Computed values

compound & symmetry & method & volume [Å³/atom] & lab value \\
\hline
HgAgSI & P2$_{1}$2$_{1}$2$_{1}$, #19 & r2SCAN+D4 & 29.3 & HgAgSI (Pmma): volume = 29.06 Å³/atom (diffraction) \\
Li$_{2}$CsAsS$_{4}$ & I-42m, #121 & r2SCAN meta-GGA & 25.4 & - \\